{"compound": "Tl5Cl3Br2", "space_group": "C2/m", "method": "r2SCAN", "cell volume per atom [Å3/atom]": 34.8}
{"compound": "PdPtGe", "space_group": "P4/nmm", "method": "PBEsol", "cell volume per atom [Å3/atom]": 15.2}
{"compound": "BaMgPtGe2", "space_group": "I-4m2", "method": "r2SCAN", "cell volume per atom [Å3/atom]": 22.2}
{"compound": "CdMgKCsSb2", "space_group": "Pmm2", "method": "PBEsol", "cell volume per atom [Å3/atom]": 33.5}
{"compound": "Al2B3P4As", "space_group": "Cm", "method": "r2SCAN", "cell volume per atom [Å3/atom]": 15.4}
{"compound": "RhLiKF6", "space_group": "P312", "method": "PBEsol", "cell volume per atom [Å3/atom]": 15.2}
{"compound": "Bi2Ba2O2Te3", "space_group": "C2/m", "method": "r2SCAN+D3(BJ)", "cell volume per atom [Å3/atom]": 30.0}
{"compound": "FeMn2As", "space_group": "F-43m", "method": "PBEsol", "cell volume per atom [Å3/atom]": 11.2}
{"compound": "Ba6S5", "space_group": "C2/m", "method": "r2SCAN", "cell volume per atom [Å3/atom]": 36.3}
{"compound": "PtCaGe", "space_group": "Imm2", "experiment": "PtCaGe (Pnma): volume = 19.59 Å³/atom (diffraction)", "method": "PET-OMAD-S (machine-learned potential)", "cell volume per atom [Å3/atom]": 19.4}
{"compound": "Cu2RhMg3", "space_group": "P-3m1", "method": "PET-OMAD-S (machine-learned potential)", "cell volume per atom [Å3/atom]": 14.9}
{"compound": "Y2CF2", "space_group": "P-3m1", "method": "PBEsol", "cell volume per atom [Å3/atom]": 14.4}
{"compound": "Ge6TeSe5", "space_group": "Cm", "method": "r2SCAN", "cell volume per atom [Å3/atom]": 24.6}
{"compound": "RuCoCr6", "space_group": "Pm-3", "method": "SevenNet-0 (machine-learned potential)", "cell volume per atom [Å3/atom]": 12.0}
{"compound": "CuMg3CaSe5", "space_group": "Imm2", "method": "PBEsol", "cell volume per atom [Å3/atom]": 20.5}
{"compound": "Mg2Zn2Te3Se", "space_group": "Pm", "method": "PET-OMat-S+D3(BJ) (machine-learned potential)", "cell volume per atom [Å3/atom]": 28.9}